Computed values

Cu2HgBr3I (P1), neutral Br-on-I antisite, 35-atom cell / HSE06 / calculated widest gap near the Fermi level 1.563 eV / calculated gap between filled and empty levels 1.563 eV
AlIn3P3Sb (#6), neutral antisite Al on the In sublattice (AlIn) (next to 4 P), calculated in a cell of 32 atoms / evGW0@r2SCAN / calculated widest gap near the Fermi level 0.513 eV / calculated gap between filled and empty levels 0.513 eV
PtSSe, nanosheet / HISS / calculated widest gap near the Fermi level 2.400 eV / calculated gap between filled and empty levels 2.400 eV
Cr5Ba5O14 (#164), substitutional Mo on the Cr site (MoCr) (site 3 of 3), site fraction 1/5 / HSE12 (remark: not the ground state; doubtful: the run may have ended in a false, metastable or unconverged electronic or spin state) / calculated widest gap near the Fermi level 2.613 eV / calculated gap between filled and empty levels 2.613 eV / net spin moment of the cell 10 μB
WMo3Se6Te2 (Cm), As substituting for Se (site 1 of 3), 1 in 12 / rVV10 / calculated widest gap near the Fermi level 0.458 eV / calculated gap between filled and empty levels 0.000 eV
CrCsTe2 (#160), neutral antisite Cr on the Te sublattice (CrTe) (site 1 of 2), calculated in a cell of 28 atoms / HISS (remark: doubtful) / calculated widest gap near the Fermi level 0.613 eV
PtTl2Cl5Br (#107) / DD-r2SCANH / calculated widest gap near the Fermi level 3.710 eV / calculated gap between filled and empty levels 3.710 eV
CdAgKSe2 (#2), substitutional Cu on the Ag site (CuAg) (site 2 of 2), site fraction 1/6 / LDA / calculated widest gap near the Fermi level 1.385 eV / calculated gap between filled and empty levels 1.385 eV
AgTeO3 (#11), substitutional Zn on the Ag site (ZnAg) (3-fold site), dopant: Zn, 12.5% / HSE06 / calculated widest gap near the Fermi level 2.336 eV / calculated gap between filled and empty levels 0.000 eV
CuBa4NaC2O10 (#121) / DD-PBE0 / calculated widest gap near the Fermi level 3.993 eV / calculated gap between filled and empty levels 3.993 eV
RuFrF6 (#166), neutral interstitial F (F_i), calculated in a cell of 24 atoms / HSE06 / calculated widest gap near the Fermi level 2.346 eV / calculated gap between filled and empty levels 2.346 eV / net spin moment of the cell 10 μB / largest spin moment on one atom 1.898 μB
HgCd5S4Te2 (#1), substitutional As on the S site (AsS) (site 3 of 4), site fraction 1/16 / HSE06 / calculated widest gap near the Fermi level 0.763 eV / calculated gap between filled and empty levels 0.000 eV
In8PAs7 (#25) / HSE06 / calculated widest gap near the Fermi level 0.464 eV / calculated gap between filled and empty levels 0.464 eV
Gd5Se2O10Br3 (#12) / HISS / calculated widest gap near the Fermi level 5.505 eV / calculated gap between filled and empty levels 5.505 eV / largest spin moment on one atom 6.937 μB
Ba2KO6I (#148), neutral vacant O site (VO), calculated in a cell of 30 atoms / HSE06 / calculated widest gap near the Fermi level 3.524 eV / calculated gap between filled and empty levels 3.524 eV
α-GaAgO2 / HSE06 / calculated widest gap near the Fermi level 2.021 eV / calculated gap between filled and empty levels 2.021 eV; vs experiment: band gap 2.5 eV (3-layer polytype, powder, diffuse reflectance)